## ordered Ti$_{0.5}$Hf$_{0.5}$O$_2$ (space group Cmmm), +1.6% biaxial strain in the (001) plane, other dimensions held
DFT-PBEsol results
calculated band gap: 2.1 eV
measured: Ti0.5Hf0.5O2 (orthorhombic, Pbcn): optical gap 3.42 eV (film, annealed, indirect allowed transition, XPS Hf:Ti 0.38:0.62, optical absorption)

## Hf2ZrNbN4 (space group P2/m), +2.4% biaxial strain in the (001) plane
DFT-PBE results
calculated band gap: 0.0 eV

## lithium strontium germanide LiSr$_2$Ge$_3$ (space group Pnnm), -2% uniaxial strain along [010]
DFT-PBEsol results
calculated band gap: 0.0 eV

## Hg$_5$Zn$_3$S$_7$Se (space group P3m1)
hybrid DFT (HSE06) results
calculated band gap: 0.4 eV

## ordered Sn$_{0.5}$Ge$_{0.5}$O$_2$ (space group Cmmm), +1% biaxial strain in the (001) plane
PBE0@PBE results
calculated band gap: 3.4 eV

## intermetallic Nb$_3$Mo$_3$PtAl (space group Pmm2), -2.25% biaxial strain in the (100) plane, other dimensions held
DFT-PBEsol results
calculated band gap: 0.0 eV

## bismuth selenide Bi$_2$Se (space group P-3m1)
revPBE results
calculated band gap: 0.0 eV

## Ge$_2$N$_2$O (space group Cmc2$_1$), +1% biaxial strain in the (001) plane
mBJ results
calculated band gap: 3.9 eV

## W2NiCuAl4 (space group P4/mmm)
DFT-PBEsol results
calculated band gap: 0.0 eV

## ordered MoSe$_{0.5}$Te$_{1.5}$ (space group Imm2)
DFT-PBE results
calculated band gap: 0.7 eV

## Hf$_2$SiGeO$_8$ (space group P2/m)
DFT (r2SCAN) results
calculated band gap: 2.4 eV

## intermetallic Fe$_2$RhCo (space group P4/mmm)
vdW-DF-C09 results
calculated band gap: 0.0 eV

## PdAgCuSb (space group P3m1)
RPBE results
calculated band gap: 0.0 eV

## intermetallic Au$_7$Ag$_3$Sn$_2$Bi$_3$ (space group P3m1), at 1.5 GPa
optB88-vdW results
calculated band gap: 0.0 eV

## ordered Hf$_{0.5}$Zr$_{0.5}$O$_2$ (space group P-4m2), +2.4% biaxial strain in the (001) plane, other dimensions held
hybrid DFT (HSE06) results
calculated band gap: 5.5 eV

## CdZnBr4, sheet
HSEsol results
calculated band gap: 4.6 eV

## zirconium platinum germanide ZrPtGe (space group F-43m), at 2 GPa
PBE0 results
calculated band gap: 2.3 eV

## Al2PI (space group P-6m2), on the lattice of Al2PBr
hybrid DFT (HSE06) results
calculated band gap: 0.0 eV

## GaPO$_4$ (space group I-4), +3.6% uniaxial strain along [110], other dimensions held
HSE06@PBE results
calculated band gap: 6.7 eV
measured: unstrained GaPO4 (P3121): band gap 7.1 eV

## tungsten germanide WGe$_2$ (space group I4/mmm), -1.5% uniaxial strain along [001]
PW91 results
calculated band gap: 0.0 eV

## InS (space group I4/mcm), at 2 GPa
DFT-PBEsol results
calculated band gap: 0.0 eV
measured: InS (orthorhombic, Pnnm) at ambient pressure: band gap 1.9 eV

## PbS (space group Cmcm)
GW (G₀W₀@PBE) results
calculated band gap: 1.4 eV
measured: PbS (phase not stated): band gap 0.4 eV (298 K, depends on assumed effective masses, p-n junction measurements)

## intermetallic BaMg$_2$Bi$_2$ (space group P-3m1), +2.4% uniaxial strain along [0001], other dimensions held
HSE06@PBE results
calculated band gap: 1.2 eV

## SnAsF (space group F-43m)
r²SCANh results
remark: doubtful: the run may have ended in a false, metastable or unconverged electronic or spin state
calculated band gap: 0.3 eV

## intermetallic Fe$_3$CoPt$_4$Ag$_4$ (space group Pmm2)
WC results
calculated band gap: 0.0 eV

## strontium oxide SrO$_2$ (space group I4/mmm)
PBE0@PBE results
calculated band gap: 5.6 eV

## strontium manganese bismuth oxide SrMn$_2$BiO$_6$ (space group I4mm), spins ferromagnetic
DFT-PBEsol results
calculated band gap: 0.0 eV

## TiN (space group I4/mmm)
LDA (VWN) results
calculated band gap: 0.0 eV
measured: TiN (phase not stated): band gap 0 eV (metallic, no gap)

## MoWS$_3$Se (space group Pm)
DFT (LDA) results
calculated band gap: 0.8 eV

## CdMgSSe (space group P3m1)
DFT-PBEsol results
calculated band gap: 1.6 eV

## ZnSiO3 (space group R32), -2% uniaxial strain along [0001]
HSE06@PBE results
calculated band gap: 5.3 eV

## magnesium titanium oxide MgTiO$_3$ (space group C2/m), +3% biaxial strain in the (001) plane
DFT (r2SCAN) results
calculated band gap: 3.2 eV
measured: unstrained MgTiO3 (R-3): band gap 3.7 eV (298 K)